First-principles data

1. ZnGa₂SeSTe₂ (No. 1): PET-MAD-S 1.6+D3(BJ) (machine-learned potential) shear sound speed (polycrystalline) 2.218 km/s, Debye temperature (elastic) 247.2 K
2. K₂ThBr₆ (No. 162), -1% uniaxial strain along [11-20]: HSE06+D3(BJ) calculated lowest direct band-gap energy E_dir 5.614 eV, E_strain 0.134 meV per atom, uniaxial normal stress (compression negative) -0.117 GPa
3. Ca₃Sb₂S₄Te₂ (No. 166): r2SCAN meta-GGA (remark: doubtful: it includes the strain energy of another functional's geometry) enthalpy of formation -1.39 eV per atom
4. CdHg₂SnTe₄ (No. 82): r2SCAN+D3(BJ)-ATM CBM effective mass 0.24 m_0
5. N₂Te₃O (No. 9): r2SCAN+D3(BJ) (remark: without LO-TO splitting) highest Γ-point phonon frequency 768 cm-1
6. Pt₂Ag₃ (No. 71): DFT-LDA mean density of states in a window of roughly ±0.2 eV centred on E_F 0.448 states/eV per atom
7. AuSn₂ (No. 58): DFT-LDA (remark: doubtful: it includes the strain energy of another functional's geometry) enthalpy of formation -0.17 eV per atom [lab value: AuSn2 (Pbca): formation enthalpy -42.5 kJ/mol, or -0.147 eV per atom (by solution calorimetry)]
8. Ga₂SnTe (No. 122): TM directionally averaged hole effective mass (harmonic mean) 0.082 m_0